DFT results

formula & symmetry & system & expt. & method & volume [Å³ per atom] \\
\hline
monoclinic SiAs & C2/m & at 1.5 GPa & - & rev-vdW-DF2 & 21.9 \\
InGeI$_2$Br & Cm, no. 8 & - & - & vdW-DF3-opt1 & 34.0 \\
In$_5$NAs$_3$Sb & R3m, no. 160 & at 1 GPa & - & hybrid DFT (HSE06) & 26.5 \\
Hf3S3Se2Te & P3m1 & - & - & r2SCAN+D3(BJ) & 24.6 \\
NaBrF$_2$ & P6$_3$/mmc, no. 194 & -1.5% uniaxial strain along [0001] & - & DFT (r2SCAN) & 18.0 \\
TaTiW$_8$ & P$\bar{1}$, no. 2 & - & - & DFT-PBEsol & 15.8 \\
Na$_3$TeF & Pm$\bar{3}$m, no. 221 & +1.2% uniaxial strain along [111] & - & PET-OMAD-S (machine-learned potential) & 20.6 \\
TaMoN & P4/nmm, no. 129 & - & volume = 12.34 Å³/atom (diffraction) & vdW-DF2 & 13.3 \\